DFT results

CrVB2 (#38), at 2.5 GPa by HSE12s → mean atomic volume 8.3 Å³/atom
WV (#227) by DFT (PBEsol) (remark: without LO-TO splitting) → highest-frequency Γ mode without LO–TO splitting 292 cm-1
WVNb (#107) by DFT (PBEsol) → Debye temperature (elastic) 251.8 K
AlIrRuHf (#216) by mTASK (remark: doubtful: the gap is so narrow that the bands may be inverted) → orientationally averaged effective hole mass (harmonic average) 0.089 m0
Sc2PBi (P63/mmc) by hybrid DFT (HSE06) → mean atomic volume 22.5 Å³/atom
ordered Sn0.125Si0.875 (#35) by DFT (PBEsol) → compression modulus 77 GPa
Ge2Sn4SiC (#38), -0.8% uniaxial strain parallel to [100] by DFT (PBEsol) → frequency of the lowest Γ-point optical mode (negative values denote imaginary frequencies) 38.32 cm-1
MgPSe3 (#148) by MACE-MPA-0+D3(BJ) (machine-learned potential) → E_f -0.65 eV/atom
Ag2NaRbTe2 (#164) by DFT (PBEsol) → mean atomic volume 28.7 Å³/atom
Sn5Te (#12) by DFT (r2SCAN) → electronic DOS in a window of about ±0.2 eV centered on the Fermi energy 0.464 states/eV per atom
Si7C (#121) by r2SCAN0 → mean atomic volume 16.9 Å³/atom
W5TaTi2 (#12) by DFT (LDA) (remark: doubtful: it includes the strain energy of another functional's geometry) → ΔH_mix relative to TiW3 (Immm) and TiTa3 (Immm) 2.709 meV per atom
AuNiPt8 (#83) by hybrid DFT (HSE06) (remark: doubtful) → Hill shear modulus 74.70 GPa, Young's modulus (Voigt–Reuss–Hill average) 202.8 GPa, highest zone-center phonon frequency of the computed cell 198.4 cm-1, ΔH_mix relative to Pt4Au (I4/m) and Pt4Ni (I4/m) -35.34 meV per atom, νH 0.357, longitudinal acoustic velocity (polycrystalline average) 4.117 km/s
Bi2La3Se (#71) by hybrid DFT (HSE06) → electronic DOS in a window of about ±0.2 eV centered on the Fermi energy 0.291 states/eV per atom
epsilon-SnAg3, +0.75% uniaxial strain parallel to [010] by hybrid DFT (HSE06) → electronic DOS in a window of about ±0.2 eV centered on the Fermi energy 0.210 states/eV per atom, strain energy Es 0.271 meV per atom, σ (uniaxial, tension positive) 0.597 GPa
Cu2SiSe3 (#36) by rMS-RPBEl → mean atomic volume 21.0 Å³/atom
InVZrC (#164) by hybrid DFT (HSE06) (remark: doubtful: it includes the strain energy of another functional's geometry) → E_f -0.60 eV/atom
Zn3HgMgTe5 (#160) by PET-MAD-S 1.6 (machine-learned potential) (remark: without LO-TO splitting) → highest-frequency Γ mode without LO–TO splitting 288 cm-1
TaPt (P4/mmm) by WC → E_f -0.67 eV/atom
Ta2C (#162) by DFT (PBEsol) → frequency of the lowest Γ-point optical mode (negative values denote imaginary frequencies) 115.5 cm-1
ScS (P-6m2), on the lattice of ScSe by DFT (r2SCAN) → electronic DOS in a window of about ±0.2 eV centered on the Fermi energy 1.482 states/eV per atom, mean magnitude of the group velocity on the Fermi surface 2.043 10⁵ m/s, ħω_p (directional average) 3.452 eV, ħω_p,ab 3.583 eV, bare c-axis plasma frequency ωp,c 3.174 eV, product of resistivity and electron mean free path, averaged over directions 10.52 10⁻¹⁶ Ω m²
AlAgSe2 (#156), under uniaxial strain of +1.5% in the [1-100] direction, other dimensions fixed by PBEsol+D3(BJ) → computed smallest valence-to-conduction band gap at the same k-point 1.069 eV; vs experiment: unstrained AlAgSe2 (I-42d): band gap 2.55 eV
Ti2HfSiC4 (#156), (0001) in-plane biaxial strain of +1.6%, no out-of-plane cell relaxation by r2SCAN+D3(BJ)-ATM (remark: without LO-TO splitting) → highest-frequency Γ mode without LO–TO splitting 809 cm-1
SO3 (#14), +1.5% (001) biaxial strain by rVV10 → strain energy Es 0.860 meV per atom, average in-plane stress (tensile positive) 0.666 GPa
CoCuAl (P4/nmm) by optB86b-vdW+SOC → electronic DOS in a window of about ±0.2 eV centered on the Fermi energy 0.724 states/eV per atom, max. atomic spin moment ms 1.304 μB, maximum magnitude of the site-projected orbital moment 0.049 μB
CoTiGe (#194) by hybrid DFT (HSE06) → elastic stiffness constant C44 70.79 GPa, νH 0.311, longitudinal acoustic velocity (polycrystalline average) 6.231 km/s, transverse elastic wave velocity in the polycrystal 3.264 km/s, Debye temperature (elastic) 462.2 K
Al2Cu2ZrY (#187) by hybrid DFT (HSE06) → computed band gap Eg 0.00 eV
ordered Ta0.25Nb0.75Mo (#47) by r2SCAN+SOC → mean atomic volume 16.7 Å³/atom
Ga2Li2Se3S (#5) by hybrid DFT (HSE06) → mean separation ⟨d⟩ between sulfur and its 4 closest neighbors 2.368 Å, mean separation ⟨d⟩ between selenium and its 4 closest neighbors 2.480 Å
Ti2S2SeTe (#156) by BEEF-vdW → compression modulus 19 GPa
KNaBa2Br6 (R3), -0.75% biaxial strain in the (0001) plane by evGW@r2SCAN → computed band gap Eg 7.67 eV
AlCuPt2 (#139) by OFR2 → mean atomic volume 13.6 Å³/atom